[r2SCAN] ordered Ta0.25Nb0.75C [C2/m, monoclinic], under an applied pressure of 3 GPa: lattice constant a = 10.47 Å, b = 3.156 Å, lattice parameter c = 5.469 Å, D_calc = 9.477 g/cm³, mean NN distance = 2.225 Å, min. Ta–1NN distance = 2.219 Å
[PBEsol] ordered K0.5Li0.5S [P3m1, trigonal]: harmonic mean of the directional hole effective masses = 1.123 m_0
[PBEsol] InAlAsP [Pmn21, orthorhombic], at the lattice parameters of InGaAsP: computed lowest direct band-gap energy E_dir = 1.214 eV
[GLLB-SC] ordered CdS0.5Se0.5 [P3m1, trigonal]: computed bandgap = 1.65 eV
[PET-MAD-S 1.6 (machine-learned potential)] AgAlS2 (silver aluminum sulfide) [R3m, rhombohedral]: cell volume per atom = 18.4 Å³ per atom; vs experiment: AgAlS2 (P3m1): volume = 18.14 Å³/atom (diffraction)
[PBE] TaNbWC3 [P-62m]: computed bandgap = 0.00 eV
[rVV10] In2GaP3 [I-4m2, tetragonal]: computed lowest direct band-gap energy E_dir = 0.741 eV
[MACE-MPA-0 (machine-learned potential)] Bi (bismuth) [Im-3m, cubic], under an applied pressure of 0.5 GPa: cell volume per atom = 31.1 Å³ per atom; vs experiment: Bi (R-3m) at ambient pressure: volume = 35.39 Å³/atom (diffraction)